Simulation summary

Formula & Space group & System & experiment & Theory & Remark & Result \\
\hline
ordered In₀.₅Al₀.₅P₀.₅As₀.₅ & P3m1 & - & - & PBEsol & doubtful & static relative permittivity 12.5 \\
double perovskite InAgCs₂F₆ & - & - & - & r2SCAN+D3(BJ)+SOC & - & electron effective mass 0.45 mₑ \\
Lu₃Sb₃V₂O₁₄ & C2 & - & - & r2SCAN & - & net spin moment 0.00 μB/atom \\
Ti₃LaSi₄ & Pm & (010) plane strained biaxially by -2.4% & - & r2SCAN & - & atomic volume 17.3 Å3/atom \\
ZrCoBi & F-43m & - & a = 6.174 Å (polycrystal, X-ray diffraction) & PBEsol & - & a-axis length 6.140 Å; mass per unit volume 10.30 g/cm³; mean nearest-neighbor separation 2.659 Å \\
enargite Cu₃AsS₄ & - & - & volume 18.27 Å³/atom (diffraction) & PBE & - & atomic volume 18.7 Å3/atom \\
NbNaO₃ & Amm2 & -3% strain along [010], no Poisson relaxation & - & PET-OMat-S (machine-learned potential) & - & E_strain 8.090 meV per atom; uniaxial stress (tension positive) -6.857 GPa \\
NbTaSi4 & Amm2 & - & - & SevenNet-l3i5 (machine-learned potential) & - & atomic volume 15.2 Å3/atom \\
Zr₂Pb₃O₇ & I4/mmm & at 6 GPa & - & revPBE & - & hole effective mass (harmonic mean over directions) 0.555 mₑ \\
AgLiF₂ & R-3m & -3% uniaxial strain parallel to [1-100] & - & r2SCAN & - & hole effective mass (harmonic mean over directions) 1.089 mₑ; E_strain 2.800 meV per atom; uniaxial stress (tension positive) -2.553 GPa \\
AlGaNAs & P3m1 & +1.2% uniaxial strain parallel to [11-20] & - & MACE-MPA-0 (machine-learned potential) & - & atomic volume 16.3 Å3/atom \\
Cu₃InS₃ & R-3 & - & - & LDA & - & density of states within about 0.4 eV of the Fermi energy 0.208 states/eV per atom \\
Na₃SbSeS₃ & R3m & (0001) plane strained biaxially by -0.75% & - & LDA & - & calculated Eg 1.57 eV \\
NbRu₄CrN₆ & P-3m1 & - & - & PBEsol & - & density of states within about 0.4 eV of the Fermi energy 0.625 states/eV per atom; spin polarization around the Fermi energy 23.05 %; largest atomic spin magnetic moment 1.817 Bohr magnetons \\
SnHfSe₄ & Cmmm & - & - & PBEsol & - & mass per unit volume 6.460 g/cm³; mean nearest-neighbor separation 2.635 Å; a-axis length 8.876 Å; lattice constant b 9.046 Å; length of lattice vector c 3.926 Å; average nearest-neighbor distance at the 3-coordinate Se site 2.664 Å \\
Hg₃SeTe₂ & P3m1 & -3.6% uniaxial strain parallel to [0001] & - & PBEsol & - & a-axis length 4.572 Å; length of lattice vector c 10.66 Å; mass per unit volume 8.055 g/cm³; mean nearest-neighbor separation 2.727 Å; minimum first-shell distance around Te 2.782 Å; largest Te–ligand distance in the first coordination shell 2.799 Å \\
ordered GaTe₀.₅Se₀.₅ & P-6m2 & - & - & LDA & - & elastic constant C44 10.06 GPa; Poisson's ratio (Voigt–Reuss–Hill average) 0.260 \\
ordered Ga₀.₇₅Al₀.₂₅Sb₀.₅As₀.₅ & P-4m2 & - & - & PBEsol & - & formation energy from the elements -0.18 eV/atom \\
Sn₂BiKO₆ & P4/mmm & - & - & PBEsol & - & electron effective mass 0.35 mₑ \\
W₂GaCuO₈ & P2 & - & - & PET-MAD-S 1.6 (machine-learned potential) & - & frequency of the lowest Γ-point optical mode (negative values denote imaginary frequencies) 90.18 cm-1 \\
ordered W₀.₂₅Mo₀.₇₅SSe & Pm & - & - & GFN1-xTB (tight binding) & doubtful: it relaxed to a cell whose proportions differ from the given one's by over 8% & calculated minimum direct energy gap 1.319 eV \\
Li4NiF7 & Pmn21 & - & - & PBE+U & - & largest atomic spin magnetic moment 2.360 Bohr magnetons \\
Zr₂BiNaO₆ & P4/mmm & - & - & PBEsol & - & mass per unit volume 6.161 g/cm³; mean nearest-neighbor separation 2.208 Å; a-axis length 4.081 Å; length of lattice vector c 8.261 Å; average nearest-neighbor distance at the 6-coordinate Zr site 2.062 Å \\
ordered ZrSi₀.₅Ge₀.₅ & Pmn2₁ & - & - & PBEsol & - & formation energy from the elements -0.96 eV/atom \\